Calculated properties

Q: What does r²SCAN give for ZrTi (P-6m2)?
A: The net moment is 0.00 μB/atom.

Q: What does optB88-vdW give for 1T'-tantalum ditelluride (#12)?
A: The calculated band gap is 0.00 eV.
In experiments on it, the band gap is 0 eV (metallic, no gap).

Task: estimate the r²SCAN result for MgTi<sub>4</sub>O<sub>3</sub> (#166).
Answer: mean ε2 of the transitions between bands from 800 to 2500 nm 18.6, mean absorption of a small sphere in water from 700 to 1350 nm 5.2 μm² per μm³ and mean absorption of a small sphere in water from 400 to 700 nm 16.2 μm² per μm³

Q: What does r2SCAN+rVV10 give for (ClF4)(BF4) (Amm2)?
A: The energy of formation is -1.63 eV/atom.

Q: What does r²SCAN give for CaB<sub>2</sub>C<sub>16</sub> (#12)?
A: The net moment is 0.00 μB/atom.

Task: estimate the r²SCAN result for LiGaGe<sub>2</sub>As<sub>4</sub> (#121).
Answer: energy of formation -0.25 eV/atom

Q: What does the Bethe-Salpeter equation (on r2SCAN's bands, from G0W0's gap) give for K11In(PO4)4 (P1)?
A: The calculated photon energy of the first bright exciton (counted from G0W0's gap) is 5.12 eV.

Q: What does r2SCANh give for BaTiOF4 (Cc) (remark: without LO-TO splitting)?
A: The top optical phonon is 919 cm-1.

Task: estimate the r2SCAN+U result for NiPtO3 (R3c).
Answer: energy of formation -0.91 eV/atom

Q: What does Meep, on r2SCAN give for Re<sub>3</sub>Ru<sub>2</sub>OsB<sub>9</sub> (#156)?
A: The wire-grid extinction ratio at 248 nm is 40.3 dB and the wire-grid transmittance at 248 nm is 40 %.

Q: What does r2SCAN+U give for GdV2O4 (Fddd)?
A: The largest atomic moment is 6.83 μB, the magnetisation is 0.00 T and the lead of parallel spins over the best other order is -66 meV per magnetic atom.

Q: What does r²SCAN give for the (11-20) facet of Na<sub>12</sub>Sr<sub>2</sub>Ca(CN<sub>2</sub>)<sub>9</sub> (#164) (remark: may be polar)?
A: The surface energy is 0.77 J/m2.

Task: estimate the HSE06 result for schafarzikite-type zinc antimonite.
Answer: calculated band gap 3.55 eV

Task: estimate the HSE06 result for BeAl<sub>2</sub>SnAs<sub>4</sub> (#121).
Answer: net moment 0.00 μB/atom

Q: What does r²SCAN give for Li<sub>2</sub>Mn<sub>3</sub>CoNi<sub>3</sub>Ga<sub>2</sub>Ge (#44)?
A: The energy of formation is -0.33 eV/atom.

Q: What does r2SCAN+D4 give for YCBr (#12)?
A: The bulk modulus is 30 GPa.